Computed values

A thin (100)-oriented layer of Ba1 Ca4 Sr8 (about 7 Å thick (on the ordered crystal's own axes), with Li for the outermost Ca) was studied in HSE06 (remark: doubtful), where its DOS near EF (about ±0.2 eV) equals 0.847 states/eV per atom.

Cr1 V2 W1 (Imm2) was studied in r2SCAN, where its cell volume per atom equals 13.4 A^3/atom.

Zr substituting for Ba (next to 4 Al and 8 Ga) in ordered BaGa₁.₅Al₀.₅ (Fmmm) (1 in 8) was studied in r2SCAN, where its DOS near EF (about ±0.4 eV) equals 0.562 states/eV per atom.

Within rev-vdW-DF2, the (11-20) surface of CuIrS2 (R-3m) (7.1 Å film) is found to have a conduction band minimum below the vacuum level of 5.02 eV.

Ga substituting for Al (8-fold site) in Al9 Ru2 Y3 (Immm) (1 in 18) was studied in BEEF-vdW, where its DOS near EF (about ±0.4 eV) equals 0.424 states/eV per atom.

Within HSE06, Cr1 Mn1 V3 (C2/c) is found to have a DOS near EF (about ±0.4 eV) of 0.532 states/eV per atom.

Within EAM (force field), Ag7Al3 (P-1) is found to have a min. optical phonon freq. at Γ (imag. as negative) of 56.22 cm-1.

As1 Bi1 Br4 Sb2 Sr8 (Pm) was studied in r²SCAN+D4 (remark: doubtful: it includes the strain energy of another functional's geometry), where its mixing enthalpy with respect to P21/m Sr₄SbAsBr₂ and P21/m Sr₄BiSbBr₂ equals 0.907 meV per atom.

Neutral interstitial Ta in O8 P2 Rb1 Ta1 (C2/m) (36-atom cell, from the pure elements) was studied in PBEsol, where its formation enthalpy equals 4.80 eV.

Gd1 Ni2 O4 (I4₁/a) was studied in HISS, where its max. atomic spin moment ms equals 6.941 μ_B.

Within HISS, Na1 O8 S2 Tm1 (P2₁/m) is found to have a calculated E_gap of 5.82 eV.

Within r²SCAN+rVV10, Cl3 Li1 Mn1 (R-3) is found to have an isotropic aggregate VS of 2.453 km/s and a θD from elastic constants of 300.4 K.

Within LDA, the Ag1 Bi2 F1 O3 (010) surface (P2₁/m) (5.3 Å film) (remark: doubtful: it includes the strain energy of another functional's geometry) is found to have a surface formation energy of 0.72 J m⁻².

NbMo4CuAl2 (Pm) was studied in PBEsol, where its DOS near EF (about ±0.4 eV) equals 0.615 states/eV per atom.

Within PBEsol, a thin (110)-oriented layer of Co1 Fe1 (about 8 Å thick, with Mn for the outermost Fe) is found to have an E_vac − EF of 4.80 eV.

Within HSE06, ordered BaIn₀.₇₅Ga₀.₂₅Bi (P3m1) is found to have a calculated E_gap of 0.56 eV.

Within LDA, Al2 As2 Ga3 N3 (C2) (remark: doubtful: it includes the strain energy of another functional's geometry) is found to have an E_form of -0.60 eV atom⁻¹.

Ba3SrCa4Sn4 (Pm) was studied in HSE06, where its Ba–neighbour distance averaged over the 16 closest atoms equals 4.093 angstrom and its Sr–neighbour distance averaged over the 16 closest atoms equals 4.069 angstrom.

A neutral Al vacancy defect in Al1 Hf1 O6 Sr2 (Fm-3m) (40-atom cell, from the pure elements) was studied in vdW-DF (remark: doubtful: it includes the strain energy of another functional's geometry), where its formation enthalpy equals 13.18 eV.

Within HSE06, Si1 Sr1 Zn1 (P-6m2) is found to have a calculated E_gap of 0.00 eV.

Rh1 Sn1 Y2 (P2₁/m) was studied in PBEsol, where its E_form equals -0.81 eV atom⁻¹.

A 2D sheet of C1 F2 Ti2 (P-3m1) (3 layers) was studied in mBEEF, where its DOS near EF (about ±0.2 eV) equals 0.357 states/eV per atom.

AgIn6Bi (P4/mmm) was studied in GAM, where its cell volume per atom equals 27.2 A^3/atom.

In substituting for Mg in Mg1 O4 V2 (I4₁/amd) (1 in 4) was studied in HSE06 (remark: not the ground state), where its DOS near EF (about ±0.4 eV) equals 0.052 states/eV per atom, its near-EF spin polarization equals 99.95 %, its total spin moment ms of the cell equals 17 μ_B and its max. atomic spin moment ms equals 1.831 μ_B.

Within optB88-vdW, a neutral F vacancy defect (11-fold site) in F7 I1 Pb4 (Cmcm) (24-atom cell, from the pure elements) is found to have a formation enthalpy of 5.35 eV.

Mo6 Ta2 Ti1 (P-31m) was studied in PBEsol, where its min. optical phonon freq. at Γ (imag. as negative) equals 118.0 cm-1.

Within PET-MAD-S 1.6 (machine-learned potential), Ru (R-3m) is found to have a cell volume per atom of 13.5 A^3/atom. As measured, Ru (P63/mmc) has a volume of 13.57 Å³/atom (diffraction).

Within r²SCAN+D3(BJ), Cl substituting for Se (site 4 of 4) in Hf1 Se8 Ta1 Zr2 (C2/m) (1 in 16) is found to have a ΔE_sub of -0.65 eV.

Within HISS, Ge7 V10 (P-31m) is found to have a DOS near EF (about ±0.4 eV) of 0.454 states/eV per atom.

Within WC, the Al5 Ba1 Ni1 Pt1 (100) surface (Imm2) (6.2 Å film) (remark: doubtful: it includes the strain energy of another functional's geometry) is found to have a surface formation energy of 1.38 J m⁻².

C substituting for N (6-fold site) in Ca3 N8 Ta3 W1 (R-3m) (1 in 16) was studied in r2SCAN, where its ΔE_sub equals 2.06 eV.

Within PET-MAD-S 1.6 (machine-learned potential), a neutral Pb-on-Sn antisite (next to 6 Se) in Pb3 Se4 Sn2 Te1 (Cm) (30-atom cell, from the pure elements) is found to have a formation enthalpy of -0.56 eV.